Computed values

Crystal & Symmetry & Case & Method & Remark & Result & expt. \\
\hline
Ca2CdF6 & Immm & - & DD-r²SCANH with spin-orbit coupling & - & excess of the smallest direct bandgap over the fundamental bandgap at the DD-r2SCANH level 0.08 eV & - \\
trigonal TlHfSeS & P3m1 & - & r²SCAN+rVV10 & - & density 8.02 g/cc; cohesive energy E$_c$ 4.93 eV/atom; total density of states (TDOS) at E$_F$ 0.49 per eV per atom & - \\
hexagonal PtPb(10$\bar{1}$0) slab & - & - & DFT (r2SCAN) & - & γ$_{surf}$ 0.73 J/m^2 & - \\
Cu2O, doped with 10^15 cm⁻³ Ca, grown at 625 °C with anion share 1 and 10^0 bar of hydrogen & - & - & VASP (PBEsol) & hydrogen from H2 or its compound with the anion, whichever gives it the lower chemical potential & log10 p (cm^-3) 20.31 & - \\
PbBr4 & P-1 & - & r²SCAN+rVV10 & - & magnetization M 0.00 Bohr magnetons per atom & - \\
cubic NaWO$_3$ & - & - & DFT (r2SCAN) & - & V/N 11.7 Å3/atom & volume 11.41 Å³/atom (diffraction) \\
ThCu2Sn2 & I4/mmm & no spin & r²SCAN+rVV10 & - & enthalpy of formation -0.33 eV/atom & - \\
tetragonal YAsSe & P4/nmm & - & r²SCAN+rVV10 & - & magnetization M 0.00 Bohr magnetons per atom & - \\
tetragonal ErSF & P4/nmm & - & DFT (r2SCAN) & - & Wulff-averaged surface energy 0.72 J/m^2; area fraction of the dominant facet family in the Wulff shape 52 %; ECS flatness 1.46; elongation of the Wulff shape 1; Wulff shape sphericity Ψ 0.89; E$_f$ of a 5 nm nanoparticle -3.268 eV/atom & - \\
AlGaAs$_2$ (thickness 0.5 um, dopant conc. 1E+15 cm-3) & - & - & PBE bands matched to HSE06, with golden-rule ionisation and PBE phonon scattering in an energy-diffusion equation & - & field at which the hole impact ionization coefficient reaches 10⁴ cm⁻¹ 0.412 MV/cm & - \\
Rh4As3Te2 & R3m & (0001) surface & learned potential, on a structure that it relaxed and DFT didn't & - & E$_{ads}$(O) (MLIP relaxation and energy) 2.33 eV; E$_{ads}$(OOH) from MLIP relaxation 4.64 eV; difference in adsorption energies (O minus OOH) from geometry optimisation with a machine-learned force field -2.32 eV & - \\
ScCu3 & I4/mmm & (112) surface & DFT (r2SCAN) & - & electron work function 3.89 eV & - \\
rhombohedral Hf$_2$VIr$_3$ & R$\bar{3}$m & - & DFT (r2SCAN) & - & enthalpy of formation -0.87 eV/atom & - \\
trigonal ZnGeWO$_6$ & P312 & - & r²SCAN+rVV10 & - & enthalpy of formation -1.98 eV/atom & - \\
TbZrP2 & R-3m & - & DFT (r2SCAN) & - & V/N 20.5 Å3/atom & - \\
cubic Ba$_2$MnTeO$_6$ & Fm$\bar{3}$m & - & r²SCAN+U & - & density 6.59 g/cc; energy relative to competing phases -52 meV/atom & - \\
GaAs, doped with 10^18.8 cm⁻³ Zn, grown at 600 °C with anion share 0.33 and 10^−1 bar of hydrogen, annealed at 475 °C & - & - & HSE (33% exact exchange) defect energies in mass action & in holes, at the solubility limit & log10 of the doping limit in cm⁻³ 19.33 & - \\
Si: the Si(001) surface with 4 O and 1 H added, structure ec4d06 & - & - & DFT (r2SCAN) & - & net change in energy since the start -7.71 eV & - \\
tetragonal TlAlSe$_2$ & I4/mcm & - & hybrid DFT (HSE06) & - & V/N 26.8 Å3/atom & - \\
tetragonal ThMnGe(0 0 1) slab & P4/nmm & - & RPBE & - & dissociative chemisorption energy of CH$_4$ with fragments on neighbouring sites at the RPBE level 0.95 eV & - \\
rhombohedral Ba$_5$Al$_4$Si$_4$H$_6$ & R3m & - & r²SCAN+rVV10 & - & density 3.82 g/cc; energy relative to competing phases 12 meV/atom; cohesive energy E$_c$ 3.69 eV/atom & - \\
tetragonal Ti$_2$Rh & I4/mmm & - & DFT-PBE & - & enthalpy of formation -0.62 eV/atom & - \\
rhombohedral RhBO$_3$ & R$\bar{3}$c & - & the study of doping limits (r²SCAN, against HSE06's band edges) & - & n-type doping limit below the conduction band minimum -0.25 eV; E$_{pin}$(p-type) − E$_{VBM}$ -1.34 eV & - \\
trigonal Gd$_2$CH$_2$ & P$\bar{3}$m1 & - & DFT (r2SCAN) & - & elongation of the Wulff shape 1; ECS flatness 1.61; area fraction of the dominant facet family in the Wulff shape 65 %; Wulff-averaged surface energy 0.74 J/m^2; E$_f$ of a 5 nm nanoparticle -0.474 eV/atom; Wulff shape sphericity Ψ 0.81 & - \\
CsC2 & P63/mmc & no spin & r²SCAN+rVV10 & - & theoretical band gap 0.00 eV & - \\
monoclinic Li$_2$PbZnO$_4$ & P2/m & - & r²SCAN+rVV10 & - & V/N 10.4 Å3/atom & - \\
Ba2CaTeO6 & Fm-3m & - & DFT (r2SCAN) & - & density 6.01 g/cc; energy relative to competing phases -93 meV/atom; cohesive energy E$_c$ 5.18 eV/atom & density 6.04 g/cm³ (perovskite-type, X-ray density) \\
Ba2Rh & P-3m1 & - & DFT-PBE & - & magnetization M 0.00 Bohr magnetons per atom & - \\
tantalum-decorated Σ5(310) boundary of nickel & - & - & our DFT code (PBE) & - & interfacial work of separation 4.20 J/m^2; grain-boundary segregation energy E$_{seg}$ -1.11 eV per solute; embrittling potency ΔE$_{emb}$ -0.808 eV per solute; segregation energy for the most loosely bound solute -1.11 eV & - \\
hexagonal AuPbSn & P6$_3$mc & - & r²SCAN+rVV10 & - & density 10.74 g/cc; energy relative to competing phases 58 meV/atom; cohesive energy E$_c$ 3.49 eV/atom; total density of states (TDOS) at E$_F$ 0.46 per eV per atom & - \\
diamond (C) containing 10^17.65 B atoms/cm³, synthesized in 10^−3 bar of hydrogen at 1700 °C and subsequently heat-treated at 575 °C & - & - & VASP (PBEsol with hybrid band edges) & hydrogen from H2 or its compound with the anion, whichever gives it the lower chemical potential & log10 p (cm^-3) 15.39; log10 of the solid solubility limit in atoms/cm³ 19.76; chemical-potential supersaturation -1.51 eV & - \\
hexagonal K$_2$Pt$_3$Tl$_5$ & P6/mmm & - & DFT (r2SCAN) & - & density 7.72 g/cc; cohesive energy E$_c$ 3.11 eV/atom; total density of states (TDOS) at E$_F$ 0.314 per eV per atom & - \\